Calculations on cubic AgLi₂Ge in Fm3̄m with PBEsol yield an average volume per atom of 14.7 Å3/atom. Experiment gives AgLi2Ge (R-3m) a volume of 15.20 Å³/atom (150 K, diffraction).
With PBE, we obtain for Mg4Se3S in Pm-3m a crystallographic density Dx of 3.781 g cm⁻³, a mean nearest-neighbour (NN) spacing of 2.719 Å, a lattice parameter a of 5.438 Å, a mean interatomic distance between sulfur and its 6 nearest neighbouring atoms of 2.719 Å and a mean interatomic distance between selenium and its 6 nearest neighbouring atoms of 2.719 Å.
Calculations on the (010) orthorhombic Ge₂N₂O surface in Cmc2₁ (5.8-Å-thick slab) with WC yield a calculated smallest valence-to-conduction band gap at the same k-point of 1.589 eV.
Calculations on the (112̄0) trigonal AlGaNAs surface in P3m1 (3.6-Å-thick slab) with PBEsol yield a surface energy γ of 0.18 J/m2.
With PBE, we obtain for tetragonal SrBaLi₂H₆ in P4/mmm a calculated largest energy gap near the Fermi level of 1.982 eV and a calculated energy gap between occupied and unoccupied states of 1.982 eV.
With PBEsol, we obtain for antifluorite dipotassium telluride (remark: doubtful: it includes the strain energy of another functional's geometry) a ΔEf of -1.00 eV/atom.
Calculations on the (100) orthorhombic MoTiN surface in Imma (4.1-Å-thick slab) with MACE-MPA-0 (machine-learned potential) yield a surface energy γ of 2.09 J/m2.
Calculations on the (111) CaF2-type cobalt disilicide surface (18.6-Å-thick slab) with optB86b-vdW yield a density of states within about 0.2 eV of the Fermi energy of 0.483 states/eV per atom.
Calculations on SnCsI₂Br perovskite in P4/mmm with rSCAN (remark: doubtful: the cell and its end members may not have kept one structure) yield an energy of mixing ΔE_mix (reference states: CsSnI₃ and CsSnBr₃, both in space group Pm3̄m) of 3.054 meV/atom.
With PBE+D3(BJ), we obtain for Al substituting for Nb in WNbO4 in P-6m2 (1 in 4) a substitution energy E_sub of 0.83 eV.
Calculations on trigonal Ti₂ZrN₃ in P3̄m1 with r2SCAN yield an average volume per atom of 10.4 Å3/atom.
With PBEsol, we obtain for a sheet of MoSeTe a highest phonon frequency at q = 0 for the cell used in the calculation of 326.5 cm-1.